## yttrium sesquioxide (Y$_2$O$_3$) (P-4m2)
GGA-PBEsol results
V/N: 15.3 Å³ per atom
experiment: Y2O3 (Ia-3): volume = 14.87 Å³/atom (diffraction)

## HfSiS (P4/nmm)
GGA-PBE results
V/N: 16.7 Å³ per atom
experiment: volume = 16.52 Å³/atom (diffraction)

## Ag$_4$Bi$_2$Na (R-3m)
GGA-PBEsol results
V/N: 22.7 Å³ per atom

## B2 TiZn
GGA-PBE results
V/N: 15.5 Å³ per atom

## alpha-titanium (P6$_3$/mmc)
MACE-MPA-0 (machine-learned potential) results
V/N: 17.3 Å³ per atom
experiment: volume = 17.64 Å³/atom (diffraction)

## HfO$_5$W (Pm)
r2SCAN meta-GGA results
V/N: 12.9 Å³ per atom

## Ag$_2$HgNi (C2/m), +0.8% (100) biaxial strain
MACE-MPA-0 (machine-learned potential) results
V/N: 17.2 Å³ per atom

## MgI2 (R-3m)
PBEsol+D3(BJ) results
V/N: 31.8 Å³ per atom
experiment: MgI2 (P-3m1): volume = 34.18 Å³/atom (150 K, diffraction)